SCAN run on KTaO3 [Pm-3m] (remark: without LO-TO splitting) finished: ω_max(Γ) = 516 cm⁻¹ [observed: highest zone-centre phonon 838 cm⁻¹ (cubic perovskite, 295 K, infrared reflectance)]
vdW-DF-cx run on Li2ZrF6 [P-31m] (remark: without LO-TO splitting) finished: ω_max(Γ) = 568 cm⁻¹
vdW-DF3-opt2 run on alpha-CsCl [Pm-3m] (remark: without LO-TO splitting) finished: ω_max(Γ) = 104 cm⁻¹ [observed: CsCl (Pm-3m): highest zone-centre phonon 101 cm⁻¹ (film, far-infrared transmission)]
revPBE run on AgAuTe4 [P2/c] (remark: without LO-TO splitting) finished: ω_max(Γ) = 161 cm⁻¹ [observed: highest zone-centre phonon 158 cm⁻¹ (300 K, polarized Raman)]
optB88-vdW run on rock-salt NbC [Fm-3m] (remark: without LO-TO splitting) finished: ω_max(Γ) = 513 cm⁻¹ [observed: zone-centre TO phonon 17 THz (zone-centre optical mode, TO and LO not distinguished)]
PBE+D3 run on chalcopyrite AgGaTe2 (remark: without LO-TO splitting) finished: ω_max(Γ) = 202 cm⁻¹
optB88-vdW run on CdTe (remark: without LO-TO splitting) finished: ω_max(Γ) = 135 cm⁻¹ [observed: highest zone-centre phonon 141 cm⁻¹ (Raman scattering)]
PBE+D3 run on wurtzite CdSe (remark: without LO-TO splitting) finished: ω_max(Γ) = 185 cm⁻¹
hybrid DFT (HSE06) run on V2GeC MAX phase (remark: without LO-TO splitting) finished: ω_max(Γ) = 674 cm⁻¹
PBE+D3 run on rock-salt CoO (remark: D3 may have made this false; without LO-TO splitting) finished: ω_max(Γ) = 315 cm⁻¹ [observed: highest zone-centre phonon 336 cm⁻¹ (at room temperature, by infrared reflectivity, on a single crystal)]
revTPSS run on delafossite CuGaO2 (remark: without LO-TO splitting) finished: ω_max(Γ) = 702 cm⁻¹ [observed: highest zone-centre phonon 729 cm⁻¹ (rhombohedral delafossite, Raman spectroscopy)]
MS2 run on KNb3O8 [Cmcm] (remark: without LO-TO splitting) finished: ω_max(Γ) = 988 cm⁻¹
rVV10 run on TiN (remark: without LO-TO splitting) finished: ω_max(Γ) = 496 cm⁻¹
HSE06+D3 run on zero-dimensional perovskite Cs4PbBr6 [R-3c] (remark: without LO-TO splitting) finished: ω_max(Γ) = 128 cm⁻¹ [observed: Cs4PbBr6 (R-3c): highest zone-centre phonon 126 cm⁻¹ (film, Raman spectroscopy)]
DFT-LDA run on K2SO4 [Pnma] (remark: without LO-TO splitting) finished: ω_max(Γ) = 1169 cm⁻¹ [observed: highest zone-centre phonon 1146 cm⁻¹ (powder, Raman)]
r2SCAN+rVV10 run on MgO (remark: without LO-TO splitting) finished: ω_max(Γ) = 406 cm⁻¹ [observed: highest zone-centre phonon 396.5 cm⁻¹ (rocksalt, single crystal, 295 K, infrared reflectance)]
r2SCAN+D3 run on Ti2AlC MAX phase [P63/mmc] (remark: without LO-TO splitting) finished: ω_max(Γ) = 661 cm⁻¹
r2SCAN+D4 run on wulfenite (PbMoO4) [I41/a] (remark: without LO-TO splitting) finished: ω_max(Γ) = 887 cm⁻¹ [observed: highest zone-centre phonon 866 cm⁻¹ (powder, Raman)]
optB86b-vdW run on 1T-PtS2 [P-3m1] (remark: without LO-TO splitting) finished: ω_max(Γ) = 327 cm⁻¹ [observed: PtS2 (P-3m1): highest zone-centre phonon 343 cm⁻¹ (film, Raman)]
vdW-DF2 run on mcconnellite (CuCrO2) (remark: without LO-TO splitting) finished: ω_max(Γ) = 624 cm⁻¹ [observed: highest zone-centre phonon 703 cm⁻¹ (3-layer polytype, powder, Raman)]
r2SCAN+rVV10 run on rock-salt BaSe [Fm-3m] (remark: without LO-TO splitting) finished: ω_max(Γ) = 111 cm⁻¹ [observed: highest zone-centre phonon 100 cm⁻¹ (infrared reflection TO mode)]
vdW-DF3-opt2 run on KF [Fm-3m] (remark: without LO-TO splitting) finished: ω_max(Γ) = 194 cm⁻¹ [observed: highest zone-centre phonon 185.8 cm⁻¹]
RPBE run on skutterudite CoAs3 [Im-3] (remark: without LO-TO splitting) finished: ω_max(Γ) = 297 cm⁻¹
r2SCAN+rVV10 run on rock-salt EuTe [Fm-3m] (remark: without LO-TO splitting) finished: ω_max(Γ) = 116 cm⁻¹ [observed: EuTe (Fm-3m): highest zone-centre phonon 110 cm⁻¹ (at 5 K, by far-infrared transmission, on a film)]
r2SCAN+D3 run on fluorite-type SrCl2 (remark: without LO-TO splitting) finished: ω_max(Γ) = 189 cm⁻¹
HSE06+D3 run on diamond-cubic Ge [Fd-3m] (remark: without LO-TO splitting) finished: ω_max(Γ) = 313 cm⁻¹ [observed: highest zone-centre phonon 300.5 cm⁻¹ (diamond cubic, 300 K, micro-Raman spectroscopy)]
DFT (PBE) run on nine-layer rhombohedral BaRuO3 (remark: without LO-TO splitting) finished: ω_max(Γ) = 615 cm⁻¹ [observed: highest zone-centre phonon 625 cm⁻¹ (9-layer polytype, single crystal, 300 K, Raman scattering)]
HSE06+D3 run on AlB2-type MgB2 [P6/mmm] (remark: without LO-TO splitting) finished: ω_max(Γ) = 752 cm⁻¹
r2SCAN, harmonic run on covellite CuS [P63/mmc] (remark: without LO-TO splitting) finished: ω_max(Γ) = 451 cm⁻¹ [observed: CuS (P63/mmc): highest zone-centre phonon 475 cm⁻¹ (film, Raman spectroscopy)]
MS2 run on NiWO4 [P2/c] (remark: without LO-TO splitting) finished: ω_max(Γ) = 865 cm⁻¹ [observed: highest zone-centre phonon 890 cm⁻¹ (wolframite, monoclinic P2/c, powder, Raman spectroscopy)]
optB86b-vdW run on RbClO3 [R3m] (remark: without LO-TO splitting) finished: ω_max(Γ) = 879 cm⁻¹
BLYP run on KCl (remark: without LO-TO splitting) finished: ω_max(Γ) = 118 cm⁻¹ [observed: highest zone-centre phonon 145.4 cm⁻¹]